DFT results

formula, symmetry, case, functional, remark, result, lab value
SnPbCd2Zn4Te8, Pm, +2.4% biaxial strain in the (010) plane, HSE06@PBE, -, calculated bandgap energy 1.36 eV, -
Ba₃ZrTi₂O₉, #25, -, RPBE, -, calculated minimum direct band gap 2.556 eV, -
CaV₂O₆, #12, -, PBEsol+U, doubtful, harmonic mean of the directional hole effective masses 6.158 m0, -
Ca3Hf3Cd2C2, P-4m2, "+3% biaxial strain in the (001) plane, other dimensions held", DFT (r2SCAN), "doubtful: the average over energy may be far from the value at the Fermi level itself, and can even change the other way", density of electronic states g(E) within roughly 0.2 eV on either side of the Fermi level 0.732 states/eV per atom, -
CaMgFeH₆, #216, (110)-plane biaxial strain: +0.75%, SevenNet-0 (machine-learned potential), -, volume per atom 8.6 A^3/atom, -
MoReS4, -, "sheet, +2% biaxial strain in its plane", DFT-PBE, -, WF 4.37 eV, -
TaNbMo₂Co₈, #156, -, MACE-MPA-0 (machine-learned potential), -, incompressibility 220 GPa, -
CdSiN₂, #187, in the unit cell of ZnSiN₂, r²SCAN+rVV10, -, electronic density of states at the Fermi level N(EF) 0.352 states/eV per atom, -
SrCaTi₂O₆, #123, -, DFT-PBE, -, calculated bandgap energy 1.85 eV, -
rock-salt GeSe, #225, -, DFT (LDA), -, volume per atom 21.9 A^3/atom, GeSe (Pnma): volume 22.91 Å³/atom (diffraction)
Ca₂Pb₃SnSb₂, #115, -, DFT-PBE, -, density of electronic states g(E) within roughly 0.2 eV on either side of the Fermi level 0.567 states/eV per atom, -
TiO₂ (anatase), -, -, DFT-PBE, -, ΔE relative to Pnma -10.24 meV/atom, -
chalcopyrite NaPN2, I-42d, -0.8% biaxial strain in the (001) plane, DFT-PBEsol, -, volume per atom 10.7 A^3/atom, unstrained NaPN2 (I-42d): volume 10.78 Å³/atom (diffraction)
Cd₂HgS₃, #119, -, SevenNet-0 (machine-learned potential), -, minimum optical phonon frequency ω_min at the Γ point (imaginary modes negative) 25.15 cm^-1, -
Mn₅FeGe₂, #38, "[100], [010] shear strain component = +1.5%", PET-OMat-S (machine-learned potential), -, strain energy 0.238 meV/atom; shearing stress (τ) 0.436 GPa, -
La₂YCu₃O₆, #12, -, hybrid DFT (HSE06), -, calculated minimum direct band gap 3.939 eV, -
SnGe, #166, (0001)-plane biaxial strain: +1%, DFT (r2SCAN), -, density of electronic states g(E) within roughly 0.2 eV on either side of the Fermi level 0.146 states/eV per atom; strain energy 1.604 meV/atom; average of the two in-plane principal stresses (tension taken as positive) 0.996 GPa, -
V₇AgO₁₂, #12, -, DFT (r2SCAN), -, maximum site-projected spin moment 1.920 μB, -
Pb₂ZrTiO₆, #160, -, DFT (r2SCAN), -, calculated minimum direct band gap 3.134 eV, -
Hf₂TiS₆, -, "two-dimensional crystal, biaxially strained in plane by +1.5%", TPSS, -, calculated bandgap energy 0.77 eV, -
SnSi₄C₅, #160, uniaxial [0001] strain of -0.8%, GFN1-xTB (tight binding), -, CBM effective mass 0.62 m0, -
Tl2ZnBr4, P21, -, PET-OMat-S (machine-learned potential), -, formation energy -1.04 eV per atom, -
HfSTe, -, "two-dimensional crystal, biaxially strained in plane by +0.5%", DFT-PBEsol, -, minimum optical phonon frequency ω_min at the Γ point (imaginary modes negative) 90.12 cm^-1, -
InFe₂GaO₆, #164, (10-10)-plane biaxial strain: -1.5%, MACE-MPA-0 (machine-learned potential), -, volume per atom 11.6 A^3/atom, -